Calculations on orthorhombic perovskite SrMoO3 (space group Imma, orthorhombic) (ε_biax = -1.6% in the (001) plane) with HSE06 yield a volume of 12.1 Å³ per atom. With MACE-MPA-0 (machine-learned potential), we obtain for Sc4Sb3Se (space group Cmmm, orthorhombic) a volume of 24.4 Å³ per atom. Calculations on Al3N2As (space group Cmc2_1, orthorhombic) (ε_biax = +2.25% in the (001) plane) with HSE06 yield a volume of 13.8 Å³ per atom. Calculations on RuCo2CuRh2Al6 (space group Pmm2, orthorhombic) with r2SCAN+rVV10 yield a volume of 12.5 Å³ per atom. Calculations on Mg2CuScS4 (space group I-42m) with HSE06 yield a volume of 22.0 Å³ per atom. Calculations on Hf3NbC2Si2 (space group P3m1, trigonal) (under uniaxial strain of +3% in the [1-100] direction) with PBEsol yield a volume of 14.9 Å³ per atom. With optB86b-vdW, we obtain for Au6Al (space group R-3, rhombohedral) a volume of 17.3 Å³ per atom. With rev-vdW-DF2, we obtain for VW2Si6 (space group Immm, orthorhombic) (at p = 8 GPa) a volume of 12.9 Å³ per atom. Calculations on ordered SnS1.5Se0.5 (space group Pm, monoclinic) with rev-vdW-DF2 (remark: doubtful: it relaxed to a cell whose proportions differ from the given one's by over 8%) yield a volume of 23.9 Å³ per atom. Calculations on Ta2GaSe2 (space group R-3m, rhombohedral) with rev-vdW-DF2 yield a volume of 19.6 Å³ per atom. Calculations on MnFeCoNi5 (space group Amm2) with HSE06 yield a volume of 11.5 Å³ per atom. With PBEsol, we obtain for BaAl2ZrO6 (space group P2_1/c, monoclinic) (ε_biax = +2.4% in the (001) plane) a volume of 13.9 Å³ per atom. Calculations on BeZn3TeS3 (space group Amm2, orthorhombic) with r2SCAN yield a volume of 20.3 Å³ per atom. Calculations on infinite-layer SrCuO2 (space group P4/mmm) (at 4 GPa) with PBEsol yield a volume of 12.5 Å³ per atom. Calculations on C5H12Cl2N4OZn (space group P-1, triclinic) (at p = 1.5 GPa) with LDA yield a volume of 8.8 Å³ per atom. When C5H12Cl2N4OZn (P-1) at ambient pressure is measured, the volume is 11.14 Å³/atom (100 K, diffraction). With PBEsol, we obtain for chalcopyrite CdSnAs2 (space group I-42d) (-1.5% biaxial strain in the (001) plane) a volume of 27.7 Å³ per atom. Calculations on In6GaP2Sb5 (space group R3m) with r2SCAN yield a volume of 31.6 Å³ per atom. Calculations on CdSn2As2 (space group R-3m, rhombohedral) with PET-MAD-S 1.6 (machine-learned potential) yield a volume of 24.8 Å³ per atom. With SevenNet-0 (machine-learned potential), we obtain for W2RuNi2Si4 (space group P3m1, trigonal) (remark: doubtful: it relaxed to a cell whose proportions differ from the given one's by over 8%) a volume of 14.8 Å³ per atom. Calculations on SnIn4Se7 (space group P-3m1, trigonal) with BEEF-vdW yield a volume of 28.3 Å³ per atom. With r2SCAN+rVV10, we obtain for Au3Sn (space group I4/mmm, tetragonal) a volume of 18.8 Å³ per atom. With PBEsol, we obtain for LiHg2TlTe4 (space group P1, triclinic) a volume of 33.9 Å³ per atom. Calculations on monoclinic tetrathiafulvalene (C6H4S4) (ε_biax = +0.5% in the (001) plane) with rVV10 yield a volume of 13.6 Å³ per atom. When unstrained C6H4S4 (P21/c) is measured, the volume is 13.85 Å³/atom (98 K, diffraction). With HSE06, we obtain for CrMo3 (space group Fm-3m, cubic) (at p = 5 GPa) a volume of 14.2 Å³ per atom. With r2SCAN+D3(BJ), we obtain for Nb2Mo3Se10 (space group Cm, monoclinic) a volume of 20.9 Å³ per atom. Calculations on UGeO4 (space group I4_1/amd, tetragonal) with PBEsol+U yield a volume of 13.7 Å³ per atom. When UGeO4 (I41/a) is measured, the volume is 12.09 Å³/atom (diffraction). With PET-OMAD-S (machine-learned potential), we obtain for Ti3VN4 (space group Cmmm) (-0.75% biaxial strain in the (001) plane) a volume of 9.0 Å³ per atom. Calculations on LaMg5 (space group F-43m) with HSE06 yield a volume of 26.3 Å³ per atom. Calculations on ZrSiSe4 (space group I4_1/amd, tetragonal) with HSE06 yield a volume of 24.7 Å³ per atom. Calculations on CoPdNi2Si4 (space group Pm) with GFN1-xTB (tight binding) yield a volume of 13.8 Å³ per atom. With r2SCAN, we obtain for Rb2CsYF6 (space group Fm-3m) a volume of 24.0 Å³ per atom. Calculations on ZrTiIr (space group Imma) (-1% biaxial strain in the (001) plane) with PBEsol yield a volume of 16.9 Å³ per atom.